Within DFT (r2SCAN), BiFe2NbO6 [R3] (remark: doubtful) is found to have an electron band mass of 3.10 mₑ.
Within optB88-vdW, InGa3As2Sb2 [Amm2] is found to have a cell volume per atom of 28.2 Å^3/atom.
Within hybrid DFT (HSE06), AuP2Zr6 [P-62m] (remark: doubtful: it includes the strain energy of another functional's geometry) is found to have an E_f of -0.86 eV per atom.
Within DFT-PBEsol, Al4NbZr [F-43m] (+1% biaxial strain in the (001) plane, other dimensions held) (remark: without LO-TO splitting) is found to have an ω_max(Γ) of 509 cm-1.
Within DFT (LDA), AsCaClHg [R-3m] (remark: without LO-TO splitting) is found to have an ω_max(Γ) of 238 cm-1.
Within DFT-PBEsol, Ag2AlY3 [P4/mmm] is found to have a bulk resistivity × MFP, basal plane of 19.22 10⁻¹⁶ Ω m², a bulk resistivity × MFP, c direction of 30.60 10⁻¹⁶ Ω m², an isotropic Poisson ratio (VRH) of 0.306, an aggregate compressional wave velocity VP of 4.346 km/s, a shear sound speed (polycrystalline) of 2.297 km/s and an elastic Debye temperature θD of 269.1 K.
ordered Cs0.4Li0.6H [C2/m] was studied in DFT-PBEsol, where its electron band mass equals 0.80 mₑ.
Co2MgMn [P4/mmm] (-0.75% biaxial strain in the (001) plane) was studied in DFT (LDA), where its magnetization M equals 0.84 μB/atom.
FeGe2Mn3Ni2 [Fmmm] was studied in DFT-PBEsol, where its mean density of states in a window of roughly ±0.4 eV centred on EF equals 0.831 states/eV per atom, its spin polarization P close to the Fermi level equals -9.05 %, its shear modulus (VRH average) equals 80.23 GPa, its modulus of elasticity (Hill average) equals 209.6 GPa, its maximum phonon frequency at Γ (simulation cell) equals 316.1 cm-1 and its largest local spin magnetic moment μ_spin equals 2.483 Bohr magnetons.
CCuNSe [R3m] was studied in PET-OMAD-S (machine-learned potential), where its bulk modulus B equals 46 GPa.
In the lab, Ga0.75Al0.25As (alloy, F-43m) shows a band gap of 1.81 eV (film, 300 K, direct, reflectivity). Within DD-RSH-CAM, ordered Ga0.75Al0.25As [Amm2] is found to have a computed VBM–CBM gap of 1.65 eV.
Within HLE17, NaKSeS [P3m1] is found to have a computed VBM–CBM gap of 1.25 eV.
ordered Sn0.5Ge0.125Si0.375 [Cm] was studied in r2SCAN+rVV10, where its hole effective mass mh* harmonically averaged over directions equals 0.083 mₑ and its formation energy referenced to the Cm phases of Ge5Si3 and Sn5Si3 equals 9.131 meV atom⁻¹.
Within r2SCAN+D3(BJ), HBr phase III [Cmc21] (remark: without LO-TO splitting) is found to have an ω_max(Γ) of 2320 cm-1.
SnSiC [Imm2] (on the lattice of GeSiC) was studied in DFT (r2SCAN), where its mean density of states in a window of roughly ±0.2 eV centred on EF equals 0.141 states/eV per atom.
Within DFT-PBEsol, gamma-AlTi [P4/mmm] is found to have a cell volume per atom of 15.8 Å^3/atom.
Experimentally, CoSi2 (Fm-3m) has a formation enthalpy of -24.6 kcal/mol (298 K). CoSi2 [P4/mmm] was studied in SCAN (remark: doubtful: it includes the strain energy of another functional's geometry), where its E_f equals -0.28 eV per atom.
Within PET-MAD-S 1.6 (machine-learned potential), CMo2Si [Pmm2] (remark: without LO-TO splitting) is found to have an ω_max(Γ) of 550 cm-1.
Within DFT (r2SCAN), ordered La2GaSn1.5Ge1.5 [C2] is found to have a ⟨dNN⟩ (Sn site, 3-fold coordination) of 2.745 Å.
MoNbSeTe3 [P3m1] was studied in r2SCAN+rVV10 (remark: without LO-TO splitting), where its ω_max(Γ) equals 287 cm-1.
AlCu2SiZn4 [P-6m2] (on the lattice of Pt2Zn4AlSi) was studied in DFT (LDA), where its mean density of states in a window of roughly ±0.2 eV centred on EF equals 0.296 states/eV per atom.
Measurements on N2 (Pa-3) at ambient pressure find a highest zone-centre phonon of 2328 cm⁻¹ (Raman). N [C2/c] (at 8 GPa) was studied in r2SCAN+D3(BJ) (remark: without LO-TO splitting), where its ω_max(Γ) equals 2511 cm-1.
Ba4ClFN2 [R-3m] was studied in PBEsol0, where its computed Eg^dir equals 2.498 eV, its shear modulus (VRH average) equals 23.67 GPa, its modulus of elasticity (Hill average) equals 61.54 GPa, its elastic modulus C11 equals 85.15 GPa, its elastic modulus C12 equals 35.62 GPa and its elastic modulus C13 equals 34.86 GPa.
MgZn2CdTeSSe2 [Pm] was studied in hybrid DFT (HSE06), where its cell volume per atom equals 26.0 Å^3/atom.
CN3Nb4 [Pmm2] was studied in LAK, where its mean density of states in a window of roughly ±0.2 eV centred on EF equals 0.428 states/eV per atom.
Within DFT (LDA), GaHf2N [P6_3/mmc] (+0.5% uniaxial strain along [1-100]) is found to have a mean density of states in a window of roughly ±0.2 eV centred on EF of 0.303 states/eV per atom.
Al3InN6Sc2 [P-3m1] (+0.8% biaxial strain in the (0001) plane) was studied in DFT (r2SCAN), where its minimum optical phonon frequency ω_min at the Γ point (imaginary modes negative) equals 96.03 cm-1, its lattice thermal conductivity (κxx + κyy + κzz)/3 at 300 K equals 10.01 W/mK, its κph(300 K) perpendicular to the c axis equals 11.09 W/mK, its c-axis component of the lattice thermal conductivity tensor at 300 K equals 7.843 W/mK and its mean κ_lat of the monoisotopic crystal at T = 300 K equals 10.01 W/mK.
Within DFT-PBEsol, KPbSeI [R3m] (remark: without LO-TO splitting) is found to have an ω_max(Γ) of 137 cm-1.
Within DFT-PBEsol, Tl2PtBr2Cl4 [I4/mmm] is found to have a hole effective mass mh* harmonically averaged over directions of 1.008 mₑ and a maximum phonon frequency at Γ (simulation cell) of 336.2 cm-1.
Within PET-OMAD-S (machine-learned potential), ordered In0.25Ga0.25Al0.5P [Amm2] (+1% biaxial strain in the (001) plane) is found to have a total energy per atom referenced to zero strain of 1.400 meV atom⁻¹ and an average in-plane stress (tensile positive) of 1.035 GPa.
TaZn [P4/mmm] was studied in r2SCAN+SOC, where its cell volume per atom equals 15.7 Å^3/atom.
Within HSE06+D3, Br2Se2Zr [C2/m] is found to have a computed VBM–CBM gap of 2.08 eV.